First-principles data

r²SCAN+U run on cesium hexachlorouranate(IV) [P3̄m1] finished: volume = 33 Å³ per atom [observed: volume 32.80 Å³/atom (diffraction)]